Simulation summary

Calculations on VNi$_4$As$_2$ in #136 with r2SCAN meta-GGA yield an energy of formation of -0.26 eV per atom.
Calculations on LaV$_2$OF$_5$ in #123 with r2SCAN+U yield a density of 4.90 g/cm³ and an energy above competing phases of 95 meV/atom.
Calculations on Hg$_3$Te$_2$Cl$_2$ in #199 with HSE06 hybrid DFT yield a theoretical band gap of 2.78 eV. In experiments on Hg3Te2Cl2 (I213), the band gap is 3.0 eV.
With HSE06 hybrid DFT, we obtain for KAcS$_2$ in #166 a theoretical least direct gap of 3.96 eV, a theoretical band gap with spin-orbit coupling of 3.73 eV, a density of 4.39 g/cm³ and an energy above competing phases of -103 meV/atom.
With r2SCAN meta-GGA, we obtain for Li9Ge2B in P6/mmm a net moment of 0.00 μB per atom.
With r2SCAN meta-GGA, we obtain for RaTe$_2$ in #15 (temperature: 300, doping: 20) a conductivity mass with 10²⁰ electrons per cm³ at 300 K of 0.17 mₑ, a complexity factor with 10²⁰ electrons per cm³ at 300 K of 51.7, a peak power factor with electrons at 300 K for 10 fs along the best axis of 203.0 μW/(cm K²), a conductivity mass with 10²⁰ holes per cm³ at 300 K of 1.15 mₑ, a complexity factor with 10²⁰ holes per cm³ at 300 K of 3.5 and a peak power factor with holes at 300 K for 10 fs along the best axis of 31.7 μW/(cm K²).
Calculations on CuGaGe$_2$N$_4$ in #7 with r2SCAN meta-GGA yield an energy of formation of -0.19 eV per atom.
Calculations on P$_2$O$_2$F$_4$ in #9 with r2SCAN+D4 yield an energy of formation of -2.42 eV per atom.
Calculations on distorted rutile CrF$_2$ with PBE+U yield a volume of 13.9 Å³ per atom. When it is measured, the volume is 12.96 Å³/atom (diffraction).
Calculations on Sc$_9$Be$_4$Si$_8$Te$_3$ in #189 with r2SCAN meta-GGA yield a net moment of 0.00 μB per atom.
Calculations on TaRhGe in #62 with DFT (PBEsol) yield a density of 13.12 g/cm³ and a states at Fermi level of 0.19 per eV per atom.
Calculations on RbNa$_2$Zn$_3$As$_3$ in #129 with r2SCAN meta-GGA yield a theoretical band gap of 0.62 eV.
With r2SCAN linear response, Monte Carlo, we obtain for HfMnSb$_2$ in #164 (transition: Curie) a Curie temperature by linear response of 354 K.
With DFT (PBE), we obtain for CrVMoO7 in P-1 an energy of formation of -2.13 eV per atom.
With r2SCAN meta-GGA, we obtain for LuFe4Ga8 in I4/mmm (remark: the magnetic order is undecided) a largest atomic moment of 2.32 μB, a magnetisation of 0.53 T, a size of the spin polarisation at Fermi level of 38 % and a lead of parallel spins over the best other order of 1.9 meV per magnetic atom.
With r2SCAN meta-GGA, we obtain for SrAuSn$_3$ in #107 a volume of 27.8 Å³ per atom.
Calculations on BiFeIrO$_6$ in #149 with r2SCAN+U yield a largest atomic moment of 3.93 μB, a magnetisation of 0.00 T, a size of the spin polarisation at Fermi level of 0.0 % and a lead of parallel spins over the best other order of -22.1 meV per magnetic atom.
Calculations on Sr$_6$Mn$_5$Re$_6$O$_{32}$ in #148 with r2SCAN+U yield an energy of formation of -2.34 eV per atom.
Calculations on Zr$_3$Pd$_2$CuAl$_3$ in #189 with r2SCAN meta-GGA yield a shear modulus of 44 GPa and a Young's modulus of 120 GPa.
With r2SCAN meta-GGA, we obtain for Ti$_2$Ni$_2$In in #136 a density of 7.40 g/cm³, an energy above competing phases of -73 meV/atom, a cohesive energy of 4.66 eV/atom and a states at Fermi level of 0.63 per eV per atom.
With r2SCAN+rVV10, we obtain for EuGaF$_5$ in #4 a theoretical least direct gap of 0.26 eV.
Calculations on DyMnC2 in Amm2 with r2SCAN meta-GGA (remark: 4f moments left out) yield a largest atomic moment of 2.50 μB, a magnetisation of 0.57 T, a size of the spin polarisation at Fermi level of 23 % and a lead of parallel spins over the best other order of 22 meV per magnetic atom.
With HSE06 hybrid DFT, we obtain for Li$_5$NCl$_2$ in #166 a theoretical band gap of 3.12 eV.
Calculations on Ba$_3$MnFe$_2$O$_9$ in #186 with HSE06 hybrid DFT yield a theoretical band gap of 2.27 eV.
With r2SCAN+rVV10, we obtain for CsCr2F7 in Cmcm a bulk modulus of 44 GPa.
With r2SCAN+rVV10, we obtain for ZrMn$_5$Zn$_3$Sn in #8 a largest atomic moment of 3.77 μB, a magnetisation of 0.00 T, a size of the spin polarisation at Fermi level of 0.0 % and a lead of parallel spins over the best other order of -10 meV per magnetic atom.
Calculations on Ca$_4$Y$_3$Ir$_3$ in #229 with r2SCAN meta-GGA yield a density of 6.39 g/cm³, an energy above competing phases of 88 meV/atom, a cohesive energy of 4.68 eV/atom and a states at Fermi level of 0.72 per eV per atom.
Calculations on Zr$_6$FeBi$_2$ in #189 with r2SCAN meta-GGA yield a net moment of 0.00 μB per atom.
Calculations on Mg$_2$NbN$_3$ in #15 with HSE06 hybrid DFT yield a theoretical least direct gap of 1.77 eV and a density of 4.96 g/cm³.
Calculations on PaIr$_2$Ga in #194 with r2SCAN meta-GGA yield an energy of formation of -0.82 eV per atom.
With DFT (PBEsol), we obtain for Ra$_2$LaBiO$_6$ in #12 a net moment of 0.00 μB per atom.
With r2SCAN meta-GGA, we obtain for Gd$_2$Rh$_2$Pd$_2$P$_3$ in #119 a largest atomic moment of 7.06 μB, a magnetisation of 1.05 T, a size of the spin polarisation at Fermi level of 22 % and a lead of parallel spins over the best other order of 6 meV per magnetic atom.